DFT results

[fully quasi-harmonic phonons in HSE06 (with r²SCAN's k-mesh correction)] nickel disilicide (NiSi2) (space group Fm-3m): mean linear thermal expansivity at T = 300 K from fully quasi-harmonic HSE06 phonons = 10.5 10⁻⁶/K; vs expt.: linear thermal expansion coefficient 12.06 10⁻⁶/K
[fully quasi-harmonic phonons in HSE06 (with r²SCAN's k-mesh correction)] Ga2Ca (space group P63/mmc): mean linear thermal expansivity at T = 300 K from fully quasi-harmonic HSE06 phonons = 21.3 10⁻⁶/K
[fully quasi-harmonic phonons in HSE06 (with r²SCAN's k-mesh correction)] HgMgTe2 (space group R3m): mean linear thermal expansivity at T = 300 K from fully quasi-harmonic HSE06 phonons = 7.1 10⁻⁶/K
[fully quasi-harmonic phonons in HSE06 (with r²SCAN's k-mesh correction)] sodium triniobate (NaNb3O8) (space group P21/c): mean linear thermal expansivity at T = 300 K from fully quasi-harmonic HSE06 phonons = 9.4 10⁻⁶/K
[fully quasi-harmonic phonons in HSE06 (with r²SCAN's k-mesh correction)] LaNi2P2 (space group I4/mmm): mean linear thermal expansivity at T = 300 K from fully quasi-harmonic HSE06 phonons = 15.1 10⁻⁶/K
[fully quasi-harmonic phonons in HSE06 (with r²SCAN's k-mesh correction)] B20 cobalt monosilicide: mean linear thermal expansivity at T = 300 K from fully quasi-harmonic HSE06 phonons = 9.0 10⁻⁶/K; vs expt.: linear thermal expansion coefficient 9.8 10⁻⁶/K (300 K, dilatometry)
[fully quasi-harmonic phonons in HSE06 (with r²SCAN's k-mesh correction)] La3YO6 (space group Ia-3): mean linear thermal expansivity at T = 300 K from fully quasi-harmonic HSE06 phonons = 8.2 10⁻⁶/K
[fully quasi-harmonic phonons in HSE06 (with r²SCAN's k-mesh correction)] 2H-aluminum nitride: mean linear thermal expansivity at T = 300 K from fully quasi-harmonic HSE06 phonons = 2.9 10⁻⁶/K; vs expt.: linear thermal expansion coefficient 5.7 10⁻⁶/K (crucible material)
[fully quasi-harmonic phonons in HSE06 (with r²SCAN's k-mesh correction)] chalcopyrite copper indium telluride: mean linear thermal expansivity at T = 300 K from fully quasi-harmonic HSE06 phonons = 11.3 10⁻⁶/K; vs expt.: linear thermal expansion coefficient 7.1 10⁻⁶/K (chalcopyrite, 300 K)
[fully quasi-harmonic phonons in HSE06 (with r²SCAN's k-mesh correction)] Hf2ZrSi2 (space group P4/mbm): mean linear thermal expansivity at T = 300 K from fully quasi-harmonic HSE06 phonons = 7.1 10⁻⁶/K
[fully quasi-harmonic phonons in HSE06 (with r²SCAN's k-mesh correction)] Sc3BiTe2 (space group Immm): mean linear thermal expansivity at T = 300 K from fully quasi-harmonic HSE06 phonons = 15.6 10⁻⁶/K
[fully quasi-harmonic phonons in HSE06 (with r²SCAN's k-mesh correction)] NiCu2Zn (space group P4/mmm): mean linear thermal expansivity at T = 300 K from fully quasi-harmonic HSE06 phonons = 17.6 10⁻⁶/K
[fully quasi-harmonic phonons in HSE06 (with r²SCAN's k-mesh correction)] Al2Ti3O (space group P4132): mean linear thermal expansivity at T = 300 K from fully quasi-harmonic HSE06 phonons = 9.0 10⁻⁶/K
[fully quasi-harmonic phonons in HSE06 (with r²SCAN's k-mesh correction)] Mg2BaO3 (space group Immm): mean linear thermal expansivity at T = 300 K from fully quasi-harmonic HSE06 phonons = 12.7 10⁻⁶/K
[fully quasi-harmonic phonons in HSE06 (with r²SCAN's k-mesh correction)] Zr4HfC4 (space group I4/m): mean linear thermal expansivity at T = 300 K from fully quasi-harmonic HSE06 phonons = 5.3 10⁻⁶/K
[fully quasi-harmonic phonons in HSE06 (with r²SCAN's k-mesh correction)] MgZnS2 (space group P-4m2): mean linear thermal expansivity at T = 300 K from fully quasi-harmonic HSE06 phonons = 6.4 10⁻⁶/K
[fully quasi-harmonic phonons in HSE06 (with r²SCAN's k-mesh correction)] zincblende GeSi (space group F-43m): mean linear thermal expansivity at T = 300 K from fully quasi-harmonic HSE06 phonons = 4.1 10⁻⁶/K
[fully quasi-harmonic phonons in HSE06 (with r²SCAN's k-mesh correction)] defect chalcopyrite ZnGa2S4 (space group I-4): mean linear thermal expansivity at T = 300 K from fully quasi-harmonic HSE06 phonons = 8.0 10⁻⁶/K
[fully quasi-harmonic phonons in HSE06 (with r²SCAN's k-mesh correction)] AlB2 (space group P6/mmm): mean linear thermal expansivity at T = 300 K from fully quasi-harmonic HSE06 phonons = 9.8 10⁻⁶/K
[fully quasi-harmonic phonons in HSE06 (with r²SCAN's k-mesh correction)] PdSmSb2 (space group P4/nmm): mean linear thermal expansivity at T = 300 K from fully quasi-harmonic HSE06 phonons = 14.6 10⁻⁶/K
[fully quasi-harmonic phonons in HSE06 (with r²SCAN's k-mesh correction)] indium tellurate (In2TeO6) (space group P321): mean linear thermal expansivity at T = 300 K from fully quasi-harmonic HSE06 phonons = 5.0 10⁻⁶/K
[hybrid DFT (HSE06)] gadolinium aluminate perovskite: mean linear thermal expansivity at T = 300 K from fully quasi-harmonic HSE06 phonons = 7.1 10⁻⁶/K, fraction of the positive contribution to thermal expansion canceled by modes with negative Grüneisen parameters at 300 K (HSE06) = 0.00 %
[fully quasi-harmonic phonons in HSE06 (with r²SCAN's k-mesh correction)] AlTi4N3 (space group P63/mmc): mean linear thermal expansivity at T = 300 K from fully quasi-harmonic HSE06 phonons = 7.1 10⁻⁶/K; vs expt.: linear thermal expansion coefficient 9.4 10⁻⁶/K (average over a and c axes, neutron diffraction)
[fully quasi-harmonic phonons in HSE06 (with r²SCAN's k-mesh correction)] double perovskite TaAlCa2O6: mean linear thermal expansivity at T = 300 K from fully quasi-harmonic HSE06 phonons = 8.8 10⁻⁶/K
[fully quasi-harmonic phonons in HSE06 (with r²SCAN's k-mesh correction)] CaRu2C2 (space group Fddd): mean linear thermal expansivity at T = 300 K from fully quasi-harmonic HSE06 phonons = 5.4 10⁻⁶/K
[fully quasi-harmonic phonons in HSE06 (with r²SCAN's k-mesh correction)] wurtz-stannite copper zinc silicon sulfide: mean linear thermal expansivity at T = 300 K from fully quasi-harmonic HSE06 phonons = 11.5 10⁻⁶/K
[fully quasi-harmonic phonons in HSE06 (with r²SCAN's k-mesh correction)] HfZr2C3 (space group Immm): mean linear thermal expansivity at T = 300 K from fully quasi-harmonic HSE06 phonons = 5.9 10⁻⁶/K
[fully quasi-harmonic phonons in HSE06 (with r²SCAN's k-mesh correction)] Cu8Ge (space group I4/mmm): mean linear thermal expansivity at T = 300 K from fully quasi-harmonic HSE06 phonons = 21.9 10⁻⁶/K
[fully quasi-harmonic phonons in HSE06 (with r²SCAN's k-mesh correction)] AlGaZnO4 (space group Imma): mean linear thermal expansivity at T = 300 K from fully quasi-harmonic HSE06 phonons = 6.4 10⁻⁶/K
[fully quasi-harmonic phonons in HSE06 (with r²SCAN's k-mesh correction)] Rh2CaO4 (space group Pnma): mean linear thermal expansivity at T = 300 K from fully quasi-harmonic HSE06 phonons = 6.9 10⁻⁶/K
[fully quasi-harmonic phonons in HSE06+D3 (with r²SCAN's k-mesh correction)] Ga2AlTe3 (space group C2/m): mean linear thermal expansivity at T = 300 K from fully quasi-harmonic HSE06 phonons = 9.6 10⁻⁶/K